Computed values

With r2SCAN, we obtain for BiSr3N (space group #194) a net moment of 0.00 μB/atom.
Calculations on CuZnGaS3 (space group C222) with r2SCAN yield a mass that the first step takes up as O2 of 4.1 %.
Calculations on FeCrP2 (space group #31) with r2SCAN yield a density of 5.71 g/cm³, an energy above competing phases of 55 meV/atom, a cohesive energy of 4.19 eV/atom and a states at Fermi level of 0.33 per eV per atom.
Calculations on Ba3MoTc2O9 (space group P63/mmc) with r2SCAN yield a density of 6.91 g/cm³, an energy above competing phases of 15 meV/atom, a cohesive energy of 5.82 eV/atom and a states at Fermi level of 0.14 per eV per atom.
Calculations on RuHfCu2S5 (space group #82) with r2SCAN+rVV10 yield a density of 5.93 g/cm³, an energy above competing phases of 71 meV/atom and a states at Fermi level of 0.53 per eV per atom.
Calculations on Sr2B (space group #12) with r2SCAN yield a volume of 38.0 Å³/atom.
Calculations on TiSrC (space group #194) with r2SCAN yield a density of 4.19 g/cm³, an energy above competing phases of 716 meV/atom, a cohesive energy of 4.64 eV/atom and a states at Fermi level of 0.09 per eV per atom.
Calculations on FeRhAl2 (space group P4/mmm) with r2SCAN+DMFT at 600 K with a fixed double counting, paramagnetic yield a paramagnet's gap by DMFT of 0.0 eV, a largest instantaneous local moment along one axis by DMFT of 1.68 μB and a paramagnet's largest lasting local moment along one axis by DMFT of 0.52 μB.
Calculations on wurtzite BeO (space group #186) with r2SCAN+rVV10 yield a density of 3.04 g/cm³, an energy above competing phases of -2988 meV/atom and a cohesive energy of 6.39 eV/atom. When BeO (P63mc) is measured, the density is 3000 kg/m³ (300 K) and the cohesive energy is 1175 kJ/mol (atomization energy of the solid, per formula unit).
Calculations on Li3RuO4 (space group P2/c) with r2SCAN yield a shear modulus of 65 GPa and a Young's modulus of 160 GPa.
Calculations on IrCoO3 (space group #31) with r2SCAN+U yield a largest atomic moment of 2.44 μB, a magnetisation of 0.00 T, a size of the spin polarisation at Fermi level of 0.00 % and a lead of parallel spins over the best other order of -81 meV per magnetic atom.
With r2SCAN, we obtain for cubic CoSe2 (space group #205) a volume of 17.0 Å³/atom. In the lab, CoSe2 (Pa-3) shows a volume of 16.76 Å³/atom (diffraction).
With r2SCAN, we obtain for the (11-2) surface of W3MnCo4B4 (space group Pm) a surface energy of 3.08 J/m2.
With r2SCAN, we obtain for Bi3AgRhTiCa (space group #129) a density of 8.73 g/cm³, an energy above competing phases of 151 meV/atom, a cohesive energy of 3.52 eV/atom and a states at Fermi level of 0.40 per eV per atom.
Calculations on In2SiO3 (space group #51) with r2SCAN yield an energy of formation of -1.87 eV/atom.
With PBEsol, we obtain for Mn2MoC (space group #63) a net moment of 0.00 μB/atom.
Calculations on VTi3Ca4N8 (space group #99) with r2SCAN yield a density of 3.66 g/cm³, an energy above competing phases of 38 meV/atom and a cohesive energy of 5.64 eV/atom.
With PBEsol, we obtain for Cr2MnMgGd4O12 (space group #2) a volume of 10.9 Å³/atom.
With r2SCAN, we obtain for TaCuO3 (space group #2) a density of 6.47 g/cm³ and a cohesive energy of 6.30 eV/atom.
With r2SCAN, we obtain for InSc2O2 (space group #139) a shear modulus of 34 GPa and a Young's modulus of 88 GPa.
Calculations on VMn2S3 (space group #8) with r2SCAN+rVV10 yield a net moment of 0.00 μB/atom.
With HSE06, we obtain for ReTi2Al3La3Sr3O18 (space group #2) (remark: the magnetic order is undecided) a largest atomic moment of 1.31 μB, a magnetisation of 0.00 T and a lead of parallel spins over the best other order of -66 meV per magnetic atom.
Calculations on VZr2SrN5 (space group #44) with r2SCAN yield a density of 5.89 g/cm³, an energy above competing phases of 91 meV/atom and a cohesive energy of 6.09 eV/atom.
With PBEsol, we obtain for NiCo (space group #164) a theoretical band gap of 0.00 eV.